Simulation summary

- ordered SnS1.75Se0.25 (space group Cm), +3% biaxial strain in the (100) plane: PBE+D3(BJ) hole mass (harmonic mean over directions) 0.366 m_e, energy relative to the unstrained cell 16.49 meV/atom, mean in-plane stress, positive in tension 3.704 GPa
- ordered AlTe0.25Se0.5S0.25 (space group P3m1): PBE+D3(BJ) hole mass (harmonic mean over directions) 0.312 m_e
- ordered ZrSe0.5Te1.5 (space group P3m1): PET-OMAD-S (machine-learned potential) (remark: doubtful: it includes the strain energy of another functional's geometry) formation energy -0.90 eV/atom
- ordered Mg0.5Zn0.5O (space group Cm), -3% biaxial strain in the (001) plane: rigid-ion Morse (force field) energy relative to the unstrained cell 11.96 meV/atom, mean in-plane stress, positive in tension -5.665 GPa
- Ga2Al2GeO8 (space group Cm): SevenNet-l3i5 (machine-learned potential) bulk modulus 159 GPa
- Ni3P (space group P6_3/mmc), on the lattice of Ni3As: revPBE density of states within about 0.2 eV of the Fermi level 0.952 states/eV per atom
- Sr2RuNbO6 (space group P4/mmm): DFT (PBE) density 5.957 g/cm³, mean distance to the nearest neighbour 2.137 Å, lattice constant a 4.031 Å, lattice constant c 7.982 Å, mean distance from the Nb site to its 6 nearest neighbours 1.995 Å
- Cd6Se5Te (space group R3), +1% uniaxial strain along [0001]: bond-order (force field) energy relative to the unstrained cell 0.476 meV/atom, uniaxial stress, positive in tension 0.552 GPa
- Sb2Te3 (space group R-3m), -3% biaxial strain in the (0001) plane: DFT-LDA lowest optical phonon at the zone centre (negative if imaginary) 51.68 cm⁻¹
- Ga4In2Se3S3, sheet: r²SCAN+D3(BJ) computed smallest direct gap 2.597 eV
- Ta4Sn4C5Ge3 (space group P3m1): DFT (PBE) (remark: doubtful: it includes the strain energy of another functional's geometry) formation energy 0.41 eV/atom
- AgBF4 (space group Cmcm): DFT-LDA mean electron effective mass 0.59 m_e
- LuLaO3 (space group P-3m1): SevenNet-0 (machine-learned potential) formation energy -3.49 eV/atom
- Bi2Na2SO3 (space group Imm2): DFT (PBE) volume 20.7 Å³/atom
- PtGeSTe (space group R3m): r2SCAN meta-GGA (remark: without LO-TO splitting) highest zone-center phonon frequency 221 cm-1
- Mo2S3 (space group P2_1/m), -2.4% biaxial strain in the (100) plane: PET-OMat-S (machine-learned potential) energy relative to the unstrained cell 11.39 meV/atom, mean in-plane stress, positive in tension -4.866 GPa
- MoTaAs2I2 (space group Cm), -1% uniaxial strain along [010]: PBE+D3(BJ) longest distance from Mo to its first shell of neighbours 2.777 Å, mean transverse strain 0.174 %
- TaHf5N6 (space group Amm2), +1.6% biaxial strain in the (001) plane: SevenNet-0 (machine-learned potential) energy relative to the unstrained cell 8.389 meV/atom, mean in-plane stress, positive in tension 7.192 GPa
- 2H-CuScO2, -1.2% biaxial strain in the (10-10) plane: rigid-ion Morse (force field) (remark: without LO-TO splitting) highest zone-center phonon frequency 920 cm-1
- VInHg2As4 (space group I-4): PET-OMAD-S (machine-learned potential) shear modulus (Hill average) 10.92 GPa, Young's modulus (Hill average) 30.92 GPa, elastic constant C11 71.97 GPa, elastic constant C12 58.81 GPa, elastic constant C13 55.68 GPa, elastic constant C33 69.27 GPa
- ordered Hf0.75Zr0.25O2 (space group Amm2), +1.6% biaxial strain in the (001) plane: MACE-MPA-0+D3(BJ) (machine-learned potential) energy relative to the unstrained cell 10.13 meV/atom, mean in-plane stress, positive in tension 8.827 GPa
- B1 FeO, +1.6% biaxial strain in the (111) plane: r2SCAN meta-GGA density of states within about 0.2 eV of the Fermi level 0.620 states/eV per atom, mean Fermi velocity 3.094 10⁵ m/s, spin polarisation near the Fermi level -99.86 %, largest spin moment on one atom 3.680 μB, energy relative to the unstrained cell 3.406 meV/atom, mean in-plane stress, positive in tension 3.581 GPa; vs lab value: FeO (Fm-3m): ordered moment = 4.03 μB (for Fe, for the composition Fe₀.₉₉O, at 8 K, by neutron diffraction, on a powder)
- SnVTi2Se8 (space group P-3m1): vdW-DF-cx net magnetic moment 0.09 μB/atom
- Li2HgSn (space group F-43m): DFT (PBE) (remark: doubtful: it includes the strain energy of another functional's geometry) formation energy -0.32 eV/atom
- ordered Ba0.5Ca0.5SnO3 (space group Amm2): TPSS mean electron effective mass 0.19 m_e
- RbBr (space group Fm-3m), on the lattice of RbCl: LAK computed smallest direct gap 5.352 eV; vs lab value: unstrained RbBr (Fm-3m): band gap = 7.7 eV (single crystal)
- FeLaCa2O6 (space group R-3), -3.6% biaxial strain in the (0001) plane, other dimensions held: PET-OMat-S (machine-learned potential) energy relative to the unstrained cell 35.53 meV/atom, mean in-plane stress, positive in tension -12.59 GPa
- AlBi2LaO6 (space group R3), at 7.5 GPa: DFT (PBEsol) volume 13.2 Å³/atom
- HfSiC2 (space group R3m), +1.5% biaxial strain in the (0001) plane: DFT (PBE) energy relative to the unstrained cell 5.798 meV/atom, mean in-plane stress, positive in tension 4.558 GPa
- HfZrAs3Se (space group P4mm), +1% biaxial strain in the (110) plane: r2SCAN meta-GGA density of states within about 0.2 eV of the Fermi level 0.170 states/eV per atom
- SbTiO3 (space group P4mm): DFT (PBEsol) volume 12.8 Å³/atom
- Pt3Co2Rh (space group P4/mmm), +1% uniaxial strain along [100]: DFT (PBE) lattice constant c 11.31 Å, density 15.91 g/cm³, mean distance to the nearest neighbour 2.659 Å, shortest distance from Pt to its first shell of neighbours 2.642 Å, longest distance from Pt to its first shell of neighbours 2.781 Å, mean transverse strain -0.288 %